In the lab, SiC (51-layer polytype, R3m) shows a volume of 10.34 Å³/atom (diffraction). SiC [P3m1] was studied in DFT-PBEsol, where its V/N equals 10.5 Å3/atom.
monoclinic Ga3AlO6 (gallium aluminum oxide) [Cm] was studied in DFT-PBEsol, where its V/N equals 10.2 Å3/atom.
GaAl3B2N6 [P3m1] was studied in DFT-PBE, where its V/N equals 9.3 Å3/atom.
rhombohedral Ga6AlP2As5 [R3m] (+1% [0001] uniaxial strain) was studied in DFT-PBEsol, where its V/N equals 22.1 Å3/atom.